First-principles data

Calculations on a wurtzite MgTe(10-10) slab (16.0 Å thick layer) with HSE06@PBE yield a CBM depth below vacuum of 3.15 eV.
Calculations on Cu substituting for Zn in rock-salt ZnO (Fm-3m) (1 in 16) with GGA-PBEsol yield a ΔE_sub of 2.05 eV.
Calculations on C substituting for N (site 3 of 3) in GaAl5N3P3 (Cm) (1 out of 9) with GGA-PBEsol yield a unit-cell edge length a of 12.68 Å, a cell parameter along the b axis of 3.429 Å, a unit-cell parameter c of 8.534 Å, a ⟨d⟩ from the doped site to its 4 NNs of 1.966 Å and a relative variation of the volume per atom of 0.410 %.
With GGA-PBEsol, we obtain for Fe5CoRhPd3 (P4mm) a magnetic moment of 1.79 Bohr magnetons per atom.
Calculations on PtNiGeSi (P4mm) with PET-OMat-S (machine-learned potential) yield a ΔEf of -0.33 eV/atom.
Calculations on a neutral missing Ni atom (site 2 of 2) in D0a NbNi3 (32-atom supercell, Ni-rich conditions) with MACE-MPA-0 (machine-learned potential) yield a defect formation enthalpy ΔHf of 1.78 eV.
With GGA-PBEsol, we obtain for EuZn2As2 (P-3m1) a volume of 20.8 Å³/atom.
Calculations on rock salt InN with DFT-LDA (remark: doubtful: it includes the strain energy of another functional's geometry) yield a ΔEf of -0.03 eV/atom. Measurements on InN (P63mc) find a formation enthalpy of -4.8 kcal/mol (298 K).
Calculations on RuB2 (Pmmn) with GGA-PBEsol yield a ΔEf of -0.32 eV/atom.
Calculations on LuIn3 (Pm-3m) with SCAN yield a computed band gap of 0.00 eV. Experiment gives LuIn3 (Pm-3m) a band gap of 0 eV (a metal, no gap).
With RPBE, we obtain for InGaAl2O6 (R3) a me* of 0.31 m0.
With HSE06@PBE, we obtain for RbAuBr3 (C2/m) a computed band gap of 1.29 eV.
Calculations on Cu2ClI (Pmc21) with GGA-PBE yield a hole conductivity effective mass (directional harmonic mean) of 0.634 m0, a Voigt–Reuss–Hill shear modulus of 12.27 GPa and a Hill-averaged Young's modulus of 33.72 GPa.
With RPBE, we obtain for a (111) thin film of Ni3Ga (~8 Å thick) a magnetic moment of 0.21 Bohr magnetons per atom.
With PBE+D3(BJ), we obtain for a two-dimensional crystal of W2MoS5Se (Cm) (2L) (remark: doubtful) a CBM depth below vacuum of 4.18 eV.
With revPBE, we obtain for a C54 TiGe2(100) slab (Fddd) (4.9 Å thick layer) a vacuum work function of 4.49 eV.
With GGA-PBE, we obtain for a neutral C vacancy (site 1 of 3) in Ta4C3 (R3m) (28-atom cell) a D(E) averaged from about 0.4 eV below to about 0.4 eV above EF of 0.413 states/eV per atom.
Calculations on TaWMoP3 (P3m1) with r²SCAN yield a D(E) averaged from about 0.4 eV below to about 0.4 eV above EF of 0.399 states/eV per atom.
Calculations on GaAlO3 (Cm) with DFT-LDA yield a computed band gap of 2.85 eV. In the lab, GaAlO3 (alloy, R-3c) shows a band gap of 6.45 eV (film, XPS energy-loss onset).
With GGA-PBEsol, we obtain for fcc Cu a volume of 11.3 Å³/atom. Experimentally, it has a volume of 11.81 Å³/atom (diffraction).
With r²SCAN, we obtain for a (110) film of HfVO4 (about 7 Å thick ({100} on the underlying tetragonal axes), with Se for the outermost O) (remark: doubtful) a magnetic moment of 0.27 Bohr magnetons per atom.
Calculations on Sn substituting for Ga (11-fold site) in Pt2Ga3 (P-3m1) (16.7% Sn) with GGA-PBE yield a D(E) averaged from about 0.4 eV below to about 0.4 eV above EF of 0.198 states/eV per atom.
With r²SCAN, we obtain for cubic AlSb a ΔEf of -0.26 eV/atom. In experiments on it, the formation enthalpy is -0.261 eV per atom.
With DFT-LDA, we obtain for Au (Fm-3m) a unit-cell edge length a of 4.046 Å, a density of 19.75 g/cc, a mean NN distance of 2.861 Å and a shortest interatomic distance d_min of 2.861 Å. In experiments on it, a = 4.079 Å (fcc, 298 K, X-ray diffraction) and the density is 19.32 g/cm³ (fcc, 273 K).